Simulation summary

Task: estimate the PW91 result for CdCo$_{3}$O$_{4}$ (cadmium cobalt oxide) in P3m1 (remark: not the ground state).
Answer: cell volume per atom 13 Å3/atom

Q: What does DFT-PBEsol give for Ti$_{2}$NbVO$_{8}$ (titanium niobium vanadium oxide) in Cmm2 (at 6 GPa)?
A: The cell volume per atom is 10 Å3/atom.

Q: What does MEAM (force field) give for TiN (titanium nitride) (-1% uniaxial strain along [001])?
A: The cell volume per atom is 9 Å3/atom.
Experiment gives unstrained TiN (Fm-3m) a volume of 9.49 Å³/atom (diffraction).

Task: estimate the MACE-MPA-0 (machine-learned potential) result for MgZnO2 in Pmn21 (-1% uniaxial strain along [010]).
Answer: cell volume per atom 12 Å3/atom

Task: estimate the DFT-PBE result for YAlN$_{2}$ (yttrium aluminum nitride) in P4/mmm (at 3 GPa).
Answer: cell volume per atom 12 Å3/atom

Task: estimate the MACE-MPA-0 (machine-learned potential) result for PbGa$_{2}$O$_{4}$ (lead gallium oxide) in Ama2.
Answer: cell volume per atom 16 Å3/atom
Experiment gives it a volume of 15.07 Å³/atom (diffraction).

Q: What does rev-vdW-DF2 give for Pb$_{2}$HfSnO$_{6}$ (lead hafnium tin oxide) in P4mm (P4mm order with 67% unlike pairs)?
A: The cell volume per atom is 14 Å3/atom.

Q: What does GFN1-xTB (tight binding) give for Ga3PAs2 in Pmm2?
A: The cell volume per atom is 23 Å3/atom.

Task: estimate the DFT-PBEsol result for low quartz (SiO$_{2}$).
Answer: cell volume per atom 12 Å3/atom
In experiments on it, the volume is 12.57 Å³/atom (diffraction).

Q: What does MACE-MPA-0 (machine-learned potential) give for the Ag-In-Sn compound Ag$_{3}$In$_{4}$Sn in Pm?
A: The cell volume per atom is 24 Å3/atom.

Task: estimate the PBE+D3(BJ) result for PtSnS$_{2}$Se$_{2}$ in P-3m1.
Answer: cell volume per atom 21 Å3/atom

Q: What does DFT-PBEsol give for SrC2N2S2 in C2/c?
A: The cell volume per atom is 19 Å3/atom.
Experimentally, it has a volume of 19.12 Å³/atom (diffraction).

Q: What does PET-OMat-S (machine-learned potential) give for C11b Cr2Al in I4/mmm?
A: The cell volume per atom is 13 Å3/atom.

Q: What does DFT-PBEsol give for TlCd in P4/mmm?
A: The cell volume per atom is 25 Å3/atom.

Task: estimate the DFT-PBEsol result for Al$_{4}$NPAs$_{2}$ in R3m (at 9 GPa).
Answer: cell volume per atom 17 Å3/atom

Task: estimate the SevenNet-l3i5 (machine-learned potential) result for ZrCa$_{2}$TeO$_{6}$ in C2/m.
Answer: cell volume per atom 14 Å3/atom